formula & symmetry & case & method & remark & calculated E_gap [eV] & lab value \\
\hline
ZrTa2C3 & Immm & (001) surface, 9.6 Å film & vdW-DF-cx & - & 0.0 & - \\
Ga4PAs2Sb & No. 111 & - & WC & - & 0.0 & - \\
Na2H8AsPO10 & No. 6 & - & SCAN & - & 4.8 & - \\
SnPb3O4 & I4mm & sheet, 2 layers & r²SCAN+rVV10 & - & 1.8 & - \\
alpha-cristobalite SiO2 & P41212 & (001) surface, 7.1 Å film & HSE06 hybrid DFT & - & 5.2 & bulk SiO2 (phase not stated): band gap 9.0 eV (indirect) \\
wurtzite AlSb & No. 186 & - & HSE06@PBE & - & 1.6 & AlSb (sphalerite, F-43m): band gap 1.6 eV (298 K) \\
α-cristobalite GeO2 & P41212 & (001) surface, 7.2 Å film & vdW-DF & - & 2.4 & bulk GeO2 (amorphous): optical gap 5.63 eV \\
2H-WSSe & - & two-dimensional crystal, 3 ML & PBE+D3(BJ) & - & 0.4 & WSSe (P3m1): optical gap 1.9 eV (film, 1 layer, 0 K, photoluminescence) \\
Ga6InAlP2As6 & No. 8 & - & HSE06@PBE & - & 1.5 & - \\
(010)-oriented Mo2W surface & No. 69 & 8.9 Å thick film & DFT (PBEsol) & - & 0.0 & - \\
(100)-oriented FeB-type HfSi surface & - & 13.8 Å thick film & RPBE & - & 0.0 & - \\
WMoSe4 & Pmmn & sheet, 1 layer & HSE06@PBE & - & 2.0 & Mo0.5W0.5Se2 (monolayer, P63/mmc): optical gap 1.65 eV (monolayer, 12 K, photoluminescence) \\
(001)-oriented WGeSi surface & No. 63 & 6.9 Å thick film & DFT-LDA & - & 0.0 & - \\
(100)-oriented RbCsO2 surface & No. 44 & 8.4 Å thick film & HSE06@PBE & - & 2.4 & - \\
(110)-oriented zinc blende BP surface & - & 6.4 Å thick film & HSE06 hybrid DFT & - & 1.4 & bulk BP (F-43m): band gap 2.1 eV (indirect) \\
(11-20)-oriented Ge4Si3C surface & No. 160 & 7.5 Å thick film & r2SCAN meta-GGA & doubtful: the gap is so narrow that the bands may be crossed or inverted & 0.1 & - \\